First-principles data

## cadmium dichloride (CdCl₂) [R3̄m, No. 166]
HSE06@PBE results
calculated minimum direct band gap: 4.920 eV
experimental value: band gap = 6.4 eV (single crystal, near-normal-incidence reflectance)